Computed values

According to DFT-PBEsol, Fe₆BGe₂ (space group No. 189) has a net moment of 1.39 μB per atom.
According to AM05, PtPdNi4 (space group F-43m) has a net moment of 0.52 μB per atom.
At the N12-SX level, Cr₂InGaO₆ (space group No. 6) shows a net moment of 0.60 μB per atom.
According to DFT-PBEsol, tetragonal Fe2B (space group I4/mcm) has a net moment of 1.09 μB per atom. Experiment gives it a saturation moment per atom of 1.27 μB (0 K, absolute saturation).
At the DFT-PBEsol level, VFe₃Se₄ (space group No. 215) shows a net moment of 1.11 μB per atom.
According to DFT-PBEsol, Hf₂TiVN (space group No. 123) (lattice parameters set to Hf₂TiTaN values) has a net moment of 0.00 μB per atom.
According to DFT-HSE06, Mn2FeSi (space group F-43m) (on the lattice of Mn2FeGe) has a net moment of 2.80 μB per atom.
According to DFT-PBEsol, Mn₃FeNi₂ (space group No. 123) has a net moment of 1.95 μB per atom.
At the DFT-r2SCAN level, Fe₂Ni₃Au (space group No. 123) (lattice parameters set to Fe₂Ni₃Cu values) shows a net moment of 1.27 μB per atom.
According to mBEEF, Ti₃Mo₂Co (space group No. 123) has a net moment of 0.02 μB per atom.
At the DFT-r2SCAN level, Pt₈NiAu (space group No. 83) (remark: doubtful) shows a net moment of 0.23 μB per atom.
At the AM05 level, Nb3CrC4 (space group Pm-3m) (-1% biaxial strain in the (001) plane) shows a net moment of 0.25 μB per atom.
According to r2SCAN+SOC, Li₃CeBi₂ (space group No. 164) ((10-10) plane strained biaxially by -1.5%) has a net moment of 0.17 μB per atom.
At the AM05 level, CeCuGe (space group P63/mmc) (+0.8% biaxial strain in the (0001) plane) shows a net moment of 0.29 μB per atom. Measurements on unstrained CeCuGe (P63/mmc) find a saturation moment per atom of 0.4 μB (powder, 4.2 K, magnetization to 35 T extrapolated to zero field).
According to HSE03, PdNi₂AgCu₂ (space group No. 65) has a net moment of 0.32 μB per atom.
According to vdW-DF-C09, SrMoF₆ (space group No. 87) (-2% uniaxial strain parallel to [110]) has a net moment of 0.25 μB per atom.